## AlGa₂Ir₂NiHf₃ (space group Amm2, orthorhombic)
r2SCAN results
Im ε_inter at ħω = 0.5 eV: 24
Im ε_inter at ħω = 0.75 eV: 19
Im ε_inter at ħω = 1 eV: 27
Im ε_inter at ħω = 1.25 eV: 26
Im ε_inter at ħω = 1.5 eV: 37
Im ε_inter at ħω = 2 eV: 24

## Mn3(SeO3)4 (space group P-1)
r2SCAN+U+rVV10 results
energy above the convex hull: 42 meV atom⁻¹
mass per unit volume: 4.22 g/cm3

## K2MnHfSe4 (space group P2/m)
HSE06 results
calculated bandgap: 1.36 eV

## WO₃ (space group R3̄c, rhombohedral)
r2SCAN results
volume: 13.1 Å³ per atom
experiment: WO3 (P21/c): volume 13.22 Å³/atom (diffraction)

## KCe2I6 (space group P-31m)
HSE06 results
calculated bandgap: 0.79 eV

## Cs2YPaS4 (space group P2/m)
r2SCAN+rVV10 results
5p-projected electron count per Cs site in the occupied bands: 5.9
centroid of the occupied Cs 5p PDOS (E_F = 0): -10.50 eV
4d-projected electron count per Y site in the occupied bands: 1.8
6d-projected electron count per Pa site in the occupied bands: 2.5
5f-projected electron count per Pa site in the occupied bands: 1.8
centroid of the occupied Pa 5f PDOS (E_F = 0): -1.17 eV

## MnSr₂O₄ (space group I4/mmm, tetragonal)
r2SCAN+U results
average QTAIM charge of Sr: 1.59 e
average QTAIM charge of Mn: 2.00 e
average QTAIM charge of O: -1.29 e

## InAg₂BS₄ (space group I4̄, tetragonal)
r2SCAN + SOC results
SOC-induced valence-band spin splitting: 23 meV
conduction-electron spin splitting: 0.00 meV